DFT results

According to PBE, CuAu-ordered GaInP<sub>2</sub> in P-4m2 has a density of 4.347 g/cm^3, an average nearest-neighbor distance of 2.449 Å, a cell length a of 4.041 Å, a c of 5.765 Å and a ⟨d<sub>NN</sub>⟩ (P site, 4-fold coordination) of 2.484 Å.

According to PBEsol, Al<sub>3</sub>CuIrMo<sub>3</sub> in P3m1 has a computed bandgap of 0.0 eV.

Measurements on NbC (Fm-3m) find a volume of 11.16 Å³/atom (diffraction). At the r²SCAN level, rocksalt niobium monocarbide in Fm-3m shows a volume per atom of 11 A^3/atom.

At the PBE level, NbWSi<sub>4</sub> in P4/mmm shows a volume per atom of 14 A^3/atom.

At the PET-OMat-S (machine-learned potential) level, AlCuCo in Imma (remark: without LO-TO splitting) shows a highest phonon wavenumber at q = 0 (without LO–TO splitting) of 407 1/cm.

According to PBE, Nb<sub>2</sub>LiNaS<sub>6</sub> in R3 (remark: doubtful) has a direction-averaged optical dielectric constant of 12.76 and a n<sub>∞</sub> (orientational average) of 3.573.

According to PBE, VScSi<sub>2</sub> in Pmn2<sub>1</sub> (+1% (001) biaxial strain) has a longest Si–neighbour distance in the first coordination sphere of 2.995 Å and a strain along the (001) plane normal of -0.571 %.

According to PBE, AlTiN in I-4m2 has a ρ<sub>0λ</sub> along c of 27.17 10⁻¹⁶ Ω m².

At the PBE level, Sc2PtNi2Si2 in Pbam shows a highest spin magnetic moment among all atomic sites of 0.000 μB.

According to LDA, Bi3InS3Se3 in R3m (+2% biaxial strain in the (001) plane) (remark: doubtful: the gap is so narrow that the bands may be inverted) has a hole effective mass (harmonic mean over directions) of 0.811 m_e.

Measurements on ZnGeAs2 (I-42d) find a formation enthalpy of -73.2 kJ/mol. At the r²SCAN+D3(BJ) level, chalcopyrite zinc germanium arsenide in I-42d (remark: doubtful: it includes the strain energy of another functional's geometry) shows a formation energy per atom of -0.2 eV atom⁻¹.

According to r²SCAN, SrCaO2 in R-3m (-2.4% uniaxial strain along [0001]) has a hole effective mass (harmonic mean over directions) of 0.888 m_e, a strain energy per atom of 4.509 meV atom⁻¹ and a stress along the uniaxial loading direction (positive for tension) of -3.818 GPa.

According to PBE, In<sub>4</sub>Sb<sub>3</sub>As in P3m1 (remark: doubtful) has an electronic density of states near the Fermi level (within about 0.2 eV) of 0.042 states/eV per atom.

At the r²SCAN level, CdAl3 in P-6m2 (remark: without LO-TO splitting) shows a highest phonon wavenumber at q = 0 (without LO–TO splitting) of 321 1/cm.

According to SevenNet-0 (machine-learned potential), Eu<sub>2</sub>OSe in R-3m has a c<sub>44</sub> of 34.56 GPa, a Poisson's ratio (Voigt–Reuss–Hill average) of 0.350, a polycrystalline longitudinal sound velocity of 3.512 km s⁻¹, a polycrystalline shear wave velocity of 1.688 km s⁻¹ and an elastic Debye temperature θ<sub>D</sub> of 200.7 K.

At the PBEsol level, MoHf<sub>2</sub>CN<sub>2</sub> in P3m1 (-1.5% (0001) biaxial strain) shows a volume per atom of 11 A^3/atom.

According to PET-OMAD-S (machine-learned potential), TiCrC2 in R-3m (-1.5% biaxial strain in the (11-20) plane) has a strain energy per atom of 6.888 meV atom⁻¹ and an average in-plane stress (σ<sub>xx</sub> + σ<sub>yy</sub>)/2 (tensile > 0) of -8.405 GPa.

At the r²SCAN level, Ba<sub>6</sub>SiGeO<sub>10</sub> in I-42m (+1% (110) biaxial strain) shows a computed E<sub>g</sub>^dir of 3.845 eV.

Measurements on SiC (P63mc) find a volume of 10.34 Å³/atom (diffraction). At the PBE level, 2H-silicon carbide shows a volume per atom of 11 A^3/atom.

At the PBE level, Co4SiP8 in I41/a shows a volume per atom of 14 A^3/atom.

At the PBEsol level, GaCuOSe in R3m (at a pressure of 3 GPa) shows an electronic density of states near the Fermi level (within about 0.2 eV) of 0.385 states/eV per atom and a Fermi-surface average of v<sub>F</sub> of 3.062 10⁵ m/s.

At the HSE06@PBE level, AlGa<sub>2</sub>InP<sub>4</sub> in Pm shows a computed E<sub>g</sub>^dir of 1.846 eV.

At the PBE+D3(BJ) level, Hf<sub>2</sub>S<sub>3</sub>Se in P3m1 shows a m<sub>e</sub>* of 0.57 m_e.

At the HSE06 level, actinium nitride (AcN) in P6<sub>3</sub>mc shows a computed E<sub>g</sub>^dir of 1.607 eV.

In experiments on ZnMgO2 (alloy, P63mc), the band gap is 4.5 eV (film). According to HSE06+D3(BJ), ZnMgO<sub>2</sub> in P3m1 has a computed E<sub>g</sub>^dir of 3.499 eV.

At the PBE+U level, Cd2CoGe2O7 in P-421m shows a highest spin magnetic moment among all atomic sites of 2.690 μB.

According to PBE, TiMoC<sub>2</sub> in P3m1 (cell parameters taken from MoSiC<sub>2</sub>) has an electronic density of states near the Fermi level (within about 0.2 eV) of 0.510 states/eV per atom.

In the lab, Al0.75Ga0.25N (alloy, wurtzite, P63mc) shows a band gap of 5.25 eV (film, 300 K, deep-UV photoluminescence). At the r²SCAN level, GaAl3N4 in Cm shows a computed bandgap of 4.2 eV.

According to PBEsol, potassium hexabromoselenate (K<sub>2</sub>SeBr<sub>6</sub>) in Fm-3m ((001) plane strained biaxially by +1%, remaining dimensions unchanged) has a m<sub>e</sub>* of 0.32 m_e.

At the PET-OMat-S (machine-learned potential) level, Sn<sub>4</sub>SSe<sub>2</sub>Te in Cm (remark: without LO-TO splitting) shows a highest phonon wavenumber at q = 0 (without LO–TO splitting) of 168 1/cm.

At the PBE level, Ga<sub>3</sub>YSc<sub>2</sub>N<sub>6</sub> in Cm shows a ⟨d<sub>NN</sub>⟩ (Y site, 5-fold coordination) of 2.314 Å.

At the PET-OMat-S (machine-learned potential) level, NbSi<sub>2</sub>C<sub>2</sub>Sn in P3m1 shows a volume per atom of 15 A^3/atom.